First-principles data

the study of a defect (r²SCAN+rVV10, against HSE06's band edges) run on Bi2MgTe4 (space group R-3m), Pb on Bi's site finished: formation energy of the defect with the Fermi level at mid-gap, under growth conditions that favour it = -0.03 eV
G0W0@r²SCAN run on AgZn2GaS4 (space group I-42m), start: r²SCAN, carriers: electrons finished: G0W0 electron effective mass along the lightest direction = 0.19 mₑ, G0W0 electron effective mass along the heaviest direction = 0.19 mₑ, G0W0 electron density-of-states effective mass = 0.19 mₑ, assured G0W0 electron DOS effective mass = 0.19 mₑ, n-type Fermi surface complexity factor Nv*K* from G0W0 = 1, assured electron complexity factor (G0W0) = 1
HSE06 run on Ba6Mo3TeO18 (space group R3) finished: formation enthalpy = -2.4 eV atom⁻¹
PBEsol run on tetragonal Ta5Si3 finished: V/N = 16 Å3/atom; vs measured: volume = 15.76 Å³/atom (diffraction)
r2SCAN run on LaPtSn2 (space group Immm), (105) surface (remark: on (105), next to La) finished: r2SCAN H2* dissociation barrier = 0.48 eV, kinetic barrier to dissociative adsorption of H2 gas with the r2SCAN meta-GGA = 0.31 eV, H2 dissociation TS energy (r2SCAN) = 0.31 eV
RPBE run on Hf3CBi (space group Cmcm), (010) surface (remark: relaxed again to a b axis 10% longer than its try's) finished: RPBE adsorption energy of H = -0.694 eV
r²SCAN+rVV10 run on Be4CdTe5 (space group I-4m2), (101) facet (remark: may be polar) finished: surface energy γ = 0.6 J/m²
r2SCAN run on Cd2SnSiP4 (space group I-4), neutral Cd vacancy, Cd-rich finished: defect formation enthalpy ΔHf = 3.2 eV
r2SCAN run on ZnSc3N2 (space group P63/mmc) finished: formation enthalpy = -1.5 eV atom⁻¹
r2SCAN run on ZnMg2S3 (space group Cmc21), gap: HSE06, wavelength: 589, thickness: 500 finished: calculated Kane energy EP of the lowest direct interband transition = 3.91 eV
r²SCAN+rVV10 run on Zn4BeS5 (space group I-4), (312) surface, against: water finished: semilocal ionisation potential IP = E_vac − EV = 6.43 eV, χ (semilocal DFT) = 3.18 eV
r²SCAN+U run on BaNiF4 (space group Cmc21) finished: net spin moment = 0.0 μ_B/atom
r²SCAN with the RPA's correction run on PrPt5 (space group P6/mmm), neutral Pt vacancy finished: RPA-corrected platinum vacancy formation energy = 1.51 eV
r2SCAN run on CdCo3N (space group Pm-3m), neutral nitrogen monovacancy finished: total magnetic moment change ΔM upon vacancy formation = 1.24 μB
r²SCAN+rVV10 run on In3AlAs4 (space group P-43m), (310) surface (remark: perhaps lowered by a distortion) finished: surface energy γ = 0.9 J/m²
HSE06 run on half-Heusler ZnLiAs (space group F-43m) finished: calculated Eg^dir = 1.51 eV, calculated band gap with SOC = 1.41 eV, ρ_calc = 4.68 g/cm³, E_compound − E_competing phases = -118 meV atom⁻¹; vs measured: band gap = 1.51 eV, density = 4.58 g/cm³ (zincblende)
r2SCAN run on Nb2HfC3 (space group P-3m1), neutral carbon monovacancy finished: total magnetic moment change ΔM upon vacancy formation = 0.00 μB
r2SCAN run on NiFe15P64 (space group C2) finished: net spin moment = 0.0 μ_B/atom
r2SCAN run on L12 Ni3Ge (space group Pm-3m) finished: V/N = 11 Å3/atom
r²SCAN+U run on Ca2VO3 (space group C2/m) finished: formation enthalpy = -2.9 eV atom⁻¹
r2SCAN run on Y4CN (space group Imma) finished: calculated bandgap energy = 0.0 eV
r²SCAN+U+rVV10 run on CrO5P (space group P4/n) finished: energy cost of exfoliation per unit area (ΔE_exf) = 24.7 meV/Å^2
r2SCAN run on Hg2Pd3K (space group P6/mmm), (11-21) facet finished: surface energy γ = 0.8 J/m²
r²SCAN+rVV10 run on InNaTe2 (space group I4/mcm) finished: ρ_calc = 5.29 g/cm³, E_compound − E_competing phases = -20 meV atom⁻¹, energy of cohesion = 2.93 eV atom⁻¹